DFT results

compound	symmetry	observed	theory	mean atomic volume [Å³ per atom]
Hf3 Si2	P4/mbm, No. 127	-	SCAN	17.6
rock salt calcium telluride	Fm-3m, No. 225	volume = 31.93 Å³/atom (diffraction)	r2SCAN0	32.5
beryllium sulfate	I-4, No. 82	volume = 11.59 Å³/atom (diffraction)	vdW-DF2	12.1
As2 Eu1 In2	P63/mmc, No. 194	volume = 27.42 Å³/atom (90 K, diffraction)	RPBE	29.7
C15 ZrFe2	-	volume = 14.83 Å³/atom (diffraction)	optB86b-vdW	14.1
cubic perovskite cesium tin chloride	-	volume = 33.35 Å³/atom (diffraction)	HSEsol	33.6
brownmillerite-type Sr2Co2O5	Ima2, No. 46	volume = 13.36 Å³/atom (diffraction)	HSE06+D3	12.9
tetragonal spinel zinc manganite	-	volume = 10.80 Å³/atom (diffraction)	r2SCAN+D4	11.0